{"formula": "SrFe2SiO6", "sg": "C2", "xc": "PBE+U", "lattice parameter a [Å]": 10.14, "lattice parameter b [Å]": 9.183, "lattice constant c [Å]": 5.606, "cell angle beta (conventional cell) [degrees]": 105.8}
{"formula": "PbBi2Te4", "case": "sheet", "xc": "DFT-PBEsol", "lattice parameter a [Å]": 4.391, "average nearest-neighbor distance ⟨dNN⟩ [Å]": 3.105, "vertical height h between the lowest and highest atoms [Å]": 11.25}
{"formula": "Ti6HfN7", "sg": "I4/mmm, #139", "case": "(001) in-plane biaxial strain of -2%", "xc": "DFT-r2SCAN", "lattice parameter a [Å]": 2.974, "lattice constant c [Å]": 30.32, "volumetric mass density [g/cm3]": 6.983, "average nearest-neighbor distance ⟨dNN⟩ [Å]": 2.097, "shortest Hf nearest-neighbour distance [Å]": 2.103, "largest Hf–ligand distance in the first coordination shell [Å]": 2.227}
{"formula": "anti-ThCr2Si2-type BiGd2O2", "xc": "DFT-PBEsol", "lattice parameter a [Å]": 3.873, "lattice constant c [Å]": 13.48, "volumetric mass density [g/cm3]": 9.122, "average nearest-neighbor distance ⟨dNN⟩ [Å]": 2.503, "lab value": "a = 3.918 Å (powder)"}